Calculations on HfSnO4 (space group P21/c, monoclinic) with DFT (PBEsol) yield a cell volume per atom of 12 Å^3/atom. Calculations on zinc-blende SiGe (space group F-43m) with DFT (PBEsol) yield a cell volume per atom of 21 Å^3/atom. Calculations on Mg3Zn2S5 (space group I4/mmm, tetragonal) (at 20 GPa) with MACE-MPA-0 (machine-learned potential) yield a cell volume per atom of 15 Å^3/atom. Calculations on magnesium germanium nitride (MgGeN2) (space group P3m1, trigonal) (-1.6% uniaxial strain along [0001]) with PW91 yield a cell volume per atom of 12 Å^3/atom. Calculations on SnPbSSe (space group P3m1, trigonal) with DFT (PBEsol) yield a cell volume per atom of 27 Å^3/atom. Calculations on L12 YPt3 (space group Pm-3m, cubic) with DFT (PBE) yield a cell volume per atom of 17 Å^3/atom. Experiment gives YPt3 (Pm-3m) a volume of 16.93 Å³/atom (diffraction). With DFT (PBE), we obtain for HfCo3B2 (space group R-3m, rhombohedral) a cell volume per atom of 10 Å^3/atom. In the lab, HfCo3B2 (P6/mmm) shows a volume of 10.27 Å³/atom (diffraction). Calculations on BaCa2Ti3O9 (space group Cmmm, orthorhombic) (at 3 GPa) with DFT-LDA yield a cell volume per atom of 11 Å^3/atom.